Simulation summary

PBEsol predicts that Nb3GaAl8 (#71) has a ΔEf of -0.4 eV/atom.

r²SCAN predicts that Sc4ON3 (#123) has a bulk modulus B0 of 209 GPa.

PBEsol predicts that Al3Si11C10N4 (#115) has a net magnetization of 0.0 μB per atom.

As measured, MnCoNiSn (F-43m) has a saturation moment per atom of 1.2 μB (5 K, magnetisation isotherm to 50 kOe). r²SCAN predicts that quaternary Heusler MnCoNiSn (F-43m) has a maximum local magnetic moment of 3.79 Bohr magnetons, a magnetization of 1.26 T, an absolute value of the spin polarization at EF of 40 % and a lowest energy among non-FM spin configurations, referenced to FM of 103 meV per magnetic atom.

r²SCAN gives Ta2WC3 (#187) an average volume per atom of 11 Å³/atom.

the study of a defect (r2SCAN+rVV10, against HSE06's band edges) gives interstitial H in Zn3BeTe4 (#186) a defect formation energy at mid-gap under the most favorable growth conditions of 1.62 eV.

r²SCAN gives the (10-10) facet of Ta36AuSi17C18 (#187) a specific surface energy of 2.2 J m⁻².

r²SCAN predicts that Pb3BiIr4O14 (R-3m) has a ρ of 11.11 g cm⁻³, an energy relative to competing phases of 1 meV per atom, an atomisation energy per atom of 4.70 eV/atom and a density of states at the Fermi energy of 0.28 per eV per atom.

r²SCAN predicts that Lu9Zr10N20 (#166) has a net magnetization of 0.0 μB per atom.

r2SCAN+rVV10 predicts that boron nitride (BN) (#194) (remark: no self-trapped carrier was found) has a self-trapping energy EST of a hole of 0.00 eV.

r2SCAN+rVV10 predicts that the (111) surface of LiHf2S4 (Fd-3m) has an E_vac − EF of 3.3 eV.

r²SCAN predicts that NaGdZn6V16O48 (#1) (remark: the magnetic order is undecided) has a maximum local magnetic moment of 6.84 Bohr magnetons, a magnetization of 0.10 T and a lowest energy among non-FM spin configurations, referenced to FM of 0.0 meV per magnetic atom.

r2SCAN+U gives Cu3Mg16O19 (#1) (remark: the magnetic order is undecided) a maximum local magnetic moment of 0.69 Bohr magnetons and a lowest energy among non-FM spin configurations, referenced to FM of 0.0 meV per magnetic atom.

r²SCAN gives MoPt3 (#139) a bulk modulus B0 of 286 GPa.

r²SCAN gives Al4GeSe3 (#164) a ΔEf of -0.5 eV/atom.

HSE06 gives Ga2TaSbO8 (Pc) a calculated band gap of 4.0 eV.

r²SCAN predicts that cesium orthoborate (Cs3BO3) (#167) has a modulus of rigidity (G) of 6 GPa and a Young's modulus of 18 GPa.

HSE06 predicts that Ag2HgSnTe2Se2 (C2) has a calculated minimum vertical gap between the valence and conduction bands of 0.45 eV and a calculated band-gap energy (incl. SOC) of 0.28 eV.

r²SCAN gives Tl3In5S8 (Cc) an optical dielectric constant calculated with r2SCAN of 6.43.

r²SCAN predicts that Sc2HfTaOs4 (R-3m) has an average volume per atom of 16 Å³/atom.

r²SCAN gives Y4RhSe3 (#65) a bulk modulus B0 of 72 GPa.

r²SCAN predicts that the (010) facet of TaMoBC (#63) has an adsorption energy E_ads of H at the r2SCAN level of -0.24 eV, a r2SCAN Ead(CH3) of 0.38 eV and a r²SCAN adsorption energy difference ΔE_H − ΔE_CH3 of -0.62 eV.

Experiment gives Y2O3 (Ia-3) a shear modulus of 65.5 GPa (cubic, polycrystal, 298 K, resonance) and a Young's modulus of 179 GPa (cubic, ceramic). r2SCAN+rVV10 gives cubic yttrium(III) oxide (#206) a modulus of rigidity (G) of 66 GPa and a Young's modulus of 173 GPa.

Measurements on NaAsS2 (P21/c) find a band gap of 2.23 eV. Measurements on NaAsS2 (monoclinic, P21/c) find a density of 2.86 g/cm³ (directly measured density). HSE06 gives NaAsS2 (#148) a calculated minimum vertical gap between the valence and conduction bands of 3.35 eV, a calculated band-gap energy (incl. SOC) of 3.28 eV, a ρ of 2.65 g cm⁻³ and an energy relative to competing phases of 15 meV per atom.